Computed values

* wurtzite-derived Mg₂PN₃, +0.75% uniaxial strain along [001]: PBEsol atomic volume 10.8 Å^3/atom; vs measured: unstrained Mg2PN3 (Cmc21): volume 10.87 Å³/atom (diffraction)
* V2CrB6 [P6/mmm]: RPA@PBEsol (remark: doubtful: it includes the strain energy of another functional's geometry) ΔH_f -0.58 eV/atom
* BiHgBaK [F4̄3m]: PET-MAD-S 1.6 (machine-learned potential) (remark: without LO-TO splitting) highest optical phonon frequency at Γ 115 cm^-1
* GaSb [I4̄m2]: r2SCAN mean density of states in a window of roughly ±0.2 eV centred on E_F 0.355 states/eV per atom, mean carrier speed at the Fermi energy 12.82 10⁵ m/s, total energy per atom referenced to the wurtzite (B4) structure 286.7 meV per atom